DFT results

Q: What does HSE06@PBE give for ordered Mg0.375Zn0.625O (No. 6)?
A: The calculated smallest direct gap is 3.233 eV.

Task: estimate the LDA result for CoFe (No. 187) (remark: doubtful).
Answer: volume 9.6 Å³ per atom
As measured, CoFe (Pm-3m) has a volume of 11.66 Å³/atom (diffraction).